First-principles data

| Formula | Space group | System | Functional | Remark | Result | experimental value |
|---|---|---|---|---|---|---|
| AuCu3-type ScIn3 | - | - | DFT (PBEsol) | - | density of states within about 0.2 eV of the Fermi energy 0.491 states/eV per atom; polycrystalline shear modulus in the Voigt-Reuss-Hill approximation 27.09 GPa; Hill Young's modulus E_H 71.42 GPa; second-order elastic constant C11 103.0 GPa; second-order elastic constant C12 46.76 GPa; second-order elastic constant C44 26.41 GPa | - |
| ordered Ba0.5Sr0.5TiO3 | Fm-3m | +1.2% biaxial strain parallel to (001) | DFT (PBEsol) | - | calculated density 5.574 g cm⁻³; average distance from each atom to its closest neighbor 2.137 angstrom; shortest bond length from Ba to its first coordination sphere 2.791 angstrom; d_max from Ba to its first coordination shell 2.818 angstrom; strain component in the direction normal to (001) -0.761 % | - |
| In2GaNAs2 | P3m1 | - | MACE-MPA-0 (machine-learned potential) | - | bulk elastic modulus 65 GPa | - |
| Mn2CoNiP2 | Pmn21 | +4.5% biaxial strain in the (001) plane, other dimensions held | DFT (PBEsol) | - | magnetic moment per atom 0.9 μ_B/atom | - |
| TaW2MoS8 | P-6m2 | - | PBE+D3(BJ) | - | enthalpy of formation -1.0 eV/atom | - |
| ordered Sn0.2Si0.8C | R3m | at 6 GPa | DFT (PBE) | - | cell parameter a 3.162 angstrom; c-axis length 39.04 angstrom; calculated density 4.291 g cm⁻³; average distance from each atom to its closest neighbor 1.892 angstrom; shortest bond length from C to its first coordination sphere 1.834 angstrom; d_max from C to its first coordination shell 2.050 angstrom | - |
| Ba2MnVO6 | Pmm2 | - | PET-OMat-S (machine-learned potential) | without LO-TO splitting | highest Γ-point phonon frequency 702 1/cm | - |
| ordered Sn0.5Ge0.5O2 | Cmmm | at 5 GPa | SevenNet-l3i5 (machine-learned potential) | - | cell volume per atom 11 Å³ per atom | - |
| Al6As5Sb | Cm | - | HSEsol | - | calculated band gap E_g 1.8 eV | - |
| Pd2InSb | Pmma | (010)-plane biaxial strain: +2%, cell clamped out of plane | DFT (PBEsol) | - | density of states within about 0.2 eV of the Fermi energy 0.494 states/eV per atom | - |
| PbCdTe2 | R-3m | - | DFT (PBEsol) | - | second-order elastic constant C44 25.31 GPa; Poisson's ratio (Voigt–Reuss–Hill average) 0.323; polycrystalline P-wave velocity 3.111 km s⁻¹; v_t (polycrystal) 1.591 km s⁻¹; Debye temperature (elastic) 170.6 K | - |
| ordered Hf0.25Zr0.5Ti0.25Si | Pm | +3% biaxial strain parallel to (001) | DFT (PBE) | - | density of states within about 0.2 eV of the Fermi energy 0.291 states/eV per atom; total energy per atom referenced to zero strain 23.63 meV/atom; half-trace of the in-plane stress tensor (compression negative) 7.253 GPa | - |
| calcite-type ZnCO3 | - | at 10 GPa | DFT (PBE) | - | hole effective mass m_h* harmonically averaged over directions 1.637 mₑ | - |
| SnGeTe4 | - | sheet | DFT-LDA | - | calculated band gap E_g 0.0 eV | - |
| CsPbI3 | Pnma | - | PW91 | - | calculated band gap E_g 2.5 eV | - |
| SnSSe | P3m1 | +0.8% biaxial strain in the (0001) plane | PBE+D3(BJ) | - | cell volume per atom 24 Å³ per atom | - |
| RhCuAl2 | P4/mmm | - | WC | - | density of states within about 0.2 eV of the Fermi energy 0.296 states/eV per atom; Fermi velocity averaged over the Fermi surface 7.172 10⁵ m/s | - |
| ordered Cd0.4Zn0.6S0.6Se0.4 | R3m | - | DFT-LDA | - | calculated minimum direct band gap 1.010 eV | - |
| La4Zr3O12 | R-3 | +3% [11-20]/[0001] shear strain | DFT (PBEsol) | - | calculated band gap E_g 3.9 eV | - |
| Co3NiAl4 | R3 | - | PET-OMat-S (machine-learned potential) | - | lowest zone-centre optic mode frequency (negative when imaginary) 132.3 1/cm | - |
| NbMoTe4 | - | 2D slab, +1% equibiaxial in-plane strain | DFT-LDA | - | density of states within about 0.2 eV of the Fermi energy 0.762 states/eV per atom | - |
| WMo2 | Fmmm | uniaxial [001] strain of +1% | EAM (force field) | - | cell volume per atom 16 Å³ per atom | - |
| Pd2Si | P6_3/mmc | at 6 GPa | PET-OMat-S (machine-learned potential) | - | cell volume per atom 14 Å³ per atom | Pd2Si (P-62m) at ambient pressure: volume = 13.94 Å³/atom (diffraction) |
| LiAgTa2O6 | R32 | +1.5% biaxial strain parallel to (0001) | DFT (PBEsol) | - | electron band mass 0.56 mₑ | - |
| hexagonal GaP | - | uniaxial [11-20] strain of -0.5% | HSE06@PBE | - | calculated band gap E_g 2.1 eV | GaP (P63mc): band gap = 2.19 eV (nanostructure, film, 10 K, photoluminescence excitation) |
| Na5Cl4Br | R-3m | +2.4% biaxial strain in the (11-20) plane | PET-OMat-S (machine-learned potential) | - | cell volume per atom 25 Å³ per atom | - |
| ordered LiTa0.5Nb0.5O3 | R3 | (0001)-plane biaxial strain: +2.4%, cell clamped out of plane | DFT (PBEsol) | - | hole effective mass m_h* harmonically averaged over directions 2.038 mₑ; total energy per atom referenced to zero strain 8.480 meV/atom; half-trace of the in-plane stress tensor (compression negative) 5.666 GPa | - |
| Sc4AlGaN6 | C2/m | at the lattice parameters of Sc4AlInN6 | DFT (PBE) | - | average distance from each atom to its closest neighbor 2.213 angstrom; mean Ga-site bond distance (CN = 6) 2.215 angstrom | - |
| LiNb2O5 | Pnma | - | CHGNet 0.3.0 (machine-learned potential) | - | lowest zone-centre optic mode frequency (negative when imaginary) -172.2 1/cm | - |
| InOBr | Pmmn | uniaxial [010] strain of +4.5% | PBE+D3(BJ) | - | total energy per atom referenced to zero strain 10.47 meV/atom; uniaxial stress (+ tensile, − compressive) 3.417 GPa | - |
| GaBPAs | P3m1 | -0.8% biaxial strain parallel to (0001) | DFT-LDA | - | density of states within about 0.2 eV of the Fermi energy 0.141 states/eV per atom; total energy per atom referenced to zero strain 1.649 meV/atom; half-trace of the in-plane stress tensor (compression negative) -1.734 GPa | - |
| In2Te5 | I4/m | uniaxial [001] strain of +0.75% | GLLB-SC | doubtful: the k-points may have missed a band edge, or a crossing of bands | calculated band gap E_g 1.4 eV | - |